Crystal; Symmetry; System; Functional; Remark; Result; experiment
α-LiAlO2; R-3m; +2.4% biaxial strain in the (0001) plane; DFT-PBEsol; without LO-TO splitting; highest optical phonon frequency at Γ 685 cm^-1; -
ordered AlP0.5As0.5; R3m; biaxially strained by -1% in the (0001) plane; DFT-PBEsol; -; "strain-induced change in total energy 2.436 meV/atom; half-trace of the in-plane stress tensor (compression negative) -1.775 GPa"; -
Mg2Cu3Ag; R-3m; -; EAM (force field); -; mean atomic volume 16.4 Å³/atom; -
ordered Sn0.2Ge0.1Si0.7; Cm; biaxially strained by -1% in the (010) plane; PET-OMat-S (machine-learned potential); -; "strain-induced change in total energy 2.394 meV/atom; half-trace of the in-plane stress tensor (compression negative) -1.613 GPa"; -
wurtzite indium nitride; P6_3mc; -; GFN1-xTB (tight binding); -; "elastic stiffness constant C44 22.87 GPa; ν_H 0.335; hardness (Vickers, empirical estimate) 4.314 GPa; v_L (polycrystal) 4.326 km s⁻¹; isotropic aggregate V_S 2.157 km s⁻¹; Debye temperature from elastic wave velocities 278.0 K"; "Vickers hardness = 11.2 GPa, Debye temperature = 660 K (wurtzite, calorimetric, calorimetry); InN (P63mc): C44 = 55 GPa (film, grazing-incidence inelastic x-ray scattering)"
PtPd2NiSi4; Pm; biaxially strained by +0.75% in the (001) plane; DFT-PBEsol; -; "maximum first-shell bond length around silicon 2.867 Å; strain along the (001) plane normal -0.790 %"; -
Zr6AlSiC4; P-6m2; -; PET-OMat-S (machine-learned potential); -; lowest zone-centre optic mode frequency (negative when imaginary) 54.93 cm^-1; -
nevskite (BiSe); P-3m1; -; PBE+D3(BJ); -; mean atomic volume 29.0 Å³/atom; BiSe (Fm-3m): volume = 26.87 Å³/atom (diffraction)
K2CuSb; Cmcm; biaxially strained by -1% in the (001) plane; DFT-PBE; -; calculated energy gap 1.11 eV; -
beta-lithium antimonide; -; +2.4% biaxial strain in (111), no Poisson relaxation; GW (G0W0@PBEsol); -; calculated energy gap 1.21 eV; unstrained Li3Sb (β, Fm-3m): band gap = 1.25 eV
HfZrTiO6; Imm2; -; DFT-PBEsol; doubtful; harmonic mean of the directional hole effective masses 0.662 m₀; -
zinc-blende gallium antimonide; -; -; DFT-PBE; -; "hardness (Vickers, empirical estimate) 4.317 GPa; v_L (polycrystal) 3.956 km s⁻¹; isotropic aggregate V_S 2.324 km s⁻¹; Debye temperature from elastic wave velocities 246.7 K"; Knoop hardness = 448 kgf/mm², or 4.39 GPa (single crystal), longitudinal speed of sound = 4.3 km/s, transverse speed of sound = 2.52 km/s, Debye temperature = 266 K